## PbSiGe2 (Amm2)
HSE06 results
remark: doubtful: it includes the strain energy of another functional's geometry
ΔHf: 0.21 eV per atom

## HgPbS2 (P-4m2)
r2SCAN+rVV10 results
remark: doubtful
orientationally averaged effective hole mass (harmonic average): 0.890 m0

## Pb3ZnTaNbO9 (P3m1)
G0W0+BSE results
RI at 589 nm (incl. excitons): 2.578

## Fe4Ni2ZnGa (P-4m2)
PBEsol+DMFT results
long-time d-shell moment in the paramagnet (maximum over sites): 2.307 μ_B
maximum equal-time d-shell moment: 2.587 μ_B

## Fe3Al2Sn (P-3m1)
r2SCAN results
remark: doubtful
mean atomic volume: 13.8 Å^3/atom

## K2CN2 (C2/m)
optB86b-vdW results
remark: doubtful
orientationally averaged effective hole mass (harmonic average): 3.113 m0

## SrCrF6 (R-3m)
r2SCAN results
highest spin moment of any atom: 2.020 μ_B

## Au2AgSb (P4/mmm)
PET-OMat-S (machine-learned potential) results
mean atomic volume: 19.8 Å^3/atom

## ordered Zn0.75Hg0.25Se (Pmm2)
Stillinger-Weber (force field) results
arithmetic mean of the Voigt and Reuss shear moduli: 25.62 GPa
Young's modulus (Voigt–Reuss–Hill average): 67.69 GPa
Poisson's ratio (Voigt–Reuss–Hill average): 0.321
longitudinal acoustic velocity (polycrystalline average): 3.971 km s⁻¹
polycrystalline shear wave velocity: 2.040 km s⁻¹
θD^el: 235.7 K

## AuGeSb (F-43m)
OFR2 results
density of states within about 0.2 eV of the Fermi energy: 0.268 states/eV per atom
average band velocity magnitude at EF: 7.583 10⁵ m/s

## wolframite indium niobate
MN15-L results
median optical excitation energy: 7.889 eV

## magnesium scandium sulfide (Fd-3m), under uniaxial strain of +3% in the [001] direction
PBEsol results
calculated electronic band gap: 1.43 eV
experiment: unstrained MgSc2S4 (Fd-3m): band gap 3.0 eV (powder, 300 K, optical)

## C6H2B2Cl2O4 (P-1)
HSE06+D3 results
remark: doubtful
orientationally averaged effective hole mass (harmonic average): 2.428 m0

## InGa2Al3P6 (P3m1)
r2SCAN results
compression modulus: 85 GPa

## trigonal BaSi2 (P-3m1)
HSE06 results
density of states within about 0.2 eV of the Fermi energy: 0.208 states/eV per atom
average band velocity magnitude at EF: 6.745 10⁵ m/s

## Sr4Hf3RuO12 (P4/mmm)
HSE06 results
magnetization M: 0.11 μB per atom